- Hf<sub>2</sub>ZrTi<sub>3</sub>N<sub>6</sub> (C2/m), P = 6 GPa: r2SCAN meta-GGA calculated band gap 0.00 eV
- Zr3MoSi2Ge2 (Pmm2): r2SCAN meta-GGA calculated band gap 0.00 eV
- AlB<sub>3</sub>N<sub>4</sub> (Pm), under uniaxial strain of -1.5% in the [001] direction, other dimensions fixed: rev-vdW-DF2 calculated band gap 2.91 eV
- Ba<sub>3</sub>HfZr<sub>2</sub>O<sub>9</sub> (P-3m1): r²SCAN+D3(BJ)-ATM calculated band gap 3.88 eV
- Pb<sub>2</sub>O<sub>3</sub> (P2<sub>1</sub>/c), +3% uniaxial strain parallel to [100]: DD-RSH-CAM calculated band gap 2.34 eV
- YRhC2 (Amm2), -1% uniaxial strain along [010]: DFT-LDA calculated band gap 0.00 eV
- ZrSnO<sub>4</sub> (Cmmm), P = 4 GPa: HISS calculated band gap 5.15 eV
- AgSeO3 (P2_1/m, No. 11), under biaxial strain of +4.5% in the (001) plane: HSE06 hybrid DFT (remark: doubtful: two programs disagree under PBEsol) calculated band gap 2.22 eV
- CsNaSe (P4/nmm): GAM calculated band gap 1.74 eV
- LiAgPb<sub>2</sub>Cl<sub>6</sub> (R3): r2SCAN meta-GGA calculated band gap 3.76 eV
- NaLuS<sub>2</sub> (R-3m): HSE06 hybrid DFT calculated band gap 3.27 eV
- Ba<sub>2</sub>SnPbO<sub>6</sub> (Fm-3m): sX-LDA calculated band gap 1.31 eV
- AlB2-type MgB2 (P6/mmm), +1.5% uniaxial strain along [11-20]: r2SCAN meta-GGA calculated band gap 0.00 eV [experimental value: unstrained MgB2 (P6/mmm): band gap 0 eV (a metal, no gap)]
- SrZnO2 (Pnma): DD-r²SCANH calculated band gap 5.04 eV [experimental value: SrZnO2 (Pnma): band gap 3.95 eV (nanostructure, optical absorption edge)]
- Y<sub>2</sub>TeH<sub>4</sub> (R-3m): HSE06 hybrid DFT calculated band gap 1.83 eV
- GaPSiTe (P3m1): DFT-LDA (remark: doubtful: the gap is so narrow that the bands may be crossed or inverted) calculated band gap 0.10 eV
- La2MnFeO6 (R-3): r2SCAN meta-GGA (remark: doubtful: the gap is so narrow that the bands may be crossed or inverted) calculated band gap 0.02 eV
- ordered Ge<sub>0.125</sub>Si<sub>0.875</sub> (P-43m): B1WC calculated band gap 1.05 eV
- Sc<sub>2</sub>N (P6<sub>3</sub>mc), +2.4% (11-20) biaxial strain: GGA-PBEsol calculated band gap 0.00 eV
- CsKGeCl<sub>6</sub> (F-43m): LDA+SOC calculated band gap 1.68 eV
- HgCd<sub>4</sub>Se<sub>2</sub>Te<sub>3</sub> (R3m), with the lattice vectors of HgZn<sub>4</sub>Se<sub>2</sub>Te<sub>3</sub>: HSE06 hybrid DFT calculated band gap 1.02 eV
- ZrSi<sub>3</sub>C<sub>4</sub> (P-4m2): evGW@r²SCAN calculated band gap 1.23 eV
- FrMgI<sub>3</sub> (P6<sub>3</sub>/mmc): r2SCAN meta-GGA calculated band gap 3.72 eV
- SnC (P42/mnm), +0.5% uniaxial strain along [001]: rMGGAC (remark: doubtful: the run may have ended in a false, metastable or unconverged electronic or spin state) calculated band gap 1.55 eV